compound  symmetry  case  theory  remark  result  experiment
rock-salt lanthanum monoselenide  No. 225  -  RPBE  without dispersion, so weakly bound layers or chains may lie too far apart  a-axis length 6.160 angstrom  a = 6.063 Å (X-ray diffraction)
oxygen vacancy (V_O) in amorphous indium gallium oxide with In:Ga = 1:1  -  180-atom sample no. 1  HSE06  a learned potential made the glass; not checked against measurements  Em (long-range, from the deepest site), q = +2 1.53 eV  -
IGZO (InGaZnO4)  No. 10  V_O, with its cations ordered, on the O site with 3 In + 1 Zn neighbours at a mean 2.12 Å, net spin 0 μB at charge +2 and 1 μB at charge +1, in a metastable form at charge +2  HISS  one charge is never the lowest (negative U); such values missed their lab check  vertical photoionization energy for electron emission from charge state +1 1.85 eV; vertical emission energy for recombination of a valence band hole with the defect in charge state +1 2.19 eV  -
LaAg3Al2  No. 191  r2SCAN structure  r2SCAN + Boltzmann transport with a constant mean free path  not checked against measurements  three-axis average of the transverse orbital MR at a field-mean free path product of 100 T nm 1.9 %; three-axis average of the transverse orbital MR at a field-mean free path product of 1000 T nm 51 %; orbital magnetoresistance with field parallel to current (average of three axes, B times mean free path = 100 T nm) 0.93 %; orbital magnetoresistance with field parallel to current (average of three axes, B times mean free path = 1000 T nm) 18 %  -
diamond cubic Si  Fd-3m  Ni on Si's site, charge -2, spin 1, about C3v symmetry, nucleus: Si with 1 Ni at 2.26 Å and 3 Si at 2.33 to 2.34 Å, 2.26 Å from the atom with the most spin  r2SCAN on HSE06 geometries  -  integrated spin magnetization in the atom's Voronoi volume 0.017 electrons  -
thermal Mo ALD on Mo(110) from cyclopentadienylmolybdenum dicarbonyl nitrosyl followed by NH3  -  doses: 10 Pa for 2 s then 100 Pa for 10 s, with 5 s purges  a mean-field microkinetic model on optB88-vdW//rev-vdW-DF2 (worse than guessing on published processes)  this model missed its lab check; the model has no sink for the precursor's carbon, so any that stays limits growth; no growth of Mo, with solid C favoured; that may be false, as this functional puts deposition too far uphill; not yet steady  net Mo gain per ALD cycle at a substrate temperature of 100 °C 0.00 atoms/nm²  -
amorphous ternary oxide containing indium and zinc in a mole ratio of 1 to 1  -  In atom (bonded to 6 O; 2.91 Å from the defect) at interstitial H (charge +1; as a hydroxyl; nearest metals In at 2.3 Å, Zn at 2.5 Å, In at 2.6 Å, In at 2.6 Å and In at 2.9 Å)  HSE06 on r2SCAN geometries  such values missed their lab check, which had only other elements; a learned potential made the glass  ¹¹⁵In C_Q 201 MHz  -
the gas-phase dissociative ionization e⁻ + TaCl5(CO) → TaCl5 + CO⁺ + 2 e⁻  -  -  B2GP-PLYP-D3(BJ)//ωB97X-D3(BJ)  not checked against measurements  thermodynamic threshold (T = 0 K) 14.48 eV  -
amorphous Al2O3 between Mo(110) electrodes with 6.2 more O per nm²  -  added N atom (bonded to 1 Al at 1.87 Å and 3 Mo at 2.01 to 2.11 Å; 1.3 Å outside the electrode's outer plane) at interstitial N (1.3 Å outside the electrode's outer plane) in a stack  LAK ΔSCF on r2SCAN geometries  atoms' shifts narrowly missed their lab check; one small model of the interface; the stack has a lower, rebuilt form; includes a wider rearrangement of the stack; the oxide's binding energies are probably too high  N 1s XPS peak position in binding energy (EF = 0, calibrated to one measured peak) 396.30 eV  -
elementary step C2H2* → CHC* + H* at the Co/Si-terminated (100) surface of CoSi  -  -  harmonic transition-state theory on optB88-vdW//rev-vdW-DF2  the same calculation in rev-vdW-DF2 missed its lab check on barriers  decadic logarithm of the forward rate coefficient in s⁻¹ at 200 °C 5.7; decadic logarithm of the forward rate coefficient in s⁻¹ at 300 °C 7.0; decadic logarithm of the forward rate coefficient in s⁻¹ at 400 °C 8.0; base-10 logarithm of the per-site reverse rate constant in s⁻¹ at 300 °C and unit coverages 9.9; log10 of the reactive sticking coefficient at 300 °C 0.0  -
Mg(EtCp)2 adsorbed on bare Cu(111)  -  coverage 0.67 per nm², intact  r2SCAN+rVV10  at best metastable, as a reacted form is lower in r2SCAN+rVV10  closest bonding distance of adsorbate C to surface Cu 2.36 angstrom; largest-magnitude change in Mg-C bond length on adsorption (signed) 0.043 angstrom; maximum change in C–C bond length upon adsorption 0.014 angstrom  -
non-crystalline In–Ga–Zn oxide with [In]:[Ga]:[Zn] = 10:1:1  -  In atom (bonded to 6 O; 3.85 Å from the defect) at interstitial H (charge -1; as a hydroxyl; nearest metals In at 2.6 Å, In at 2.6 Å, In at 2.6 Å, In at 2.7 Å and In at 3.4 Å)  r2SCAN  such values missed their lab check, which had only other elements; a learned potential made the glass; it may ionize in a larger cell; metals trap two of the electrons, and in HSE06 such forms are almost never as stable as charge +1  ¹¹⁵In C_Q 142 MHz; asymmetry parameter η of the electric field gradient tensor 0.62  -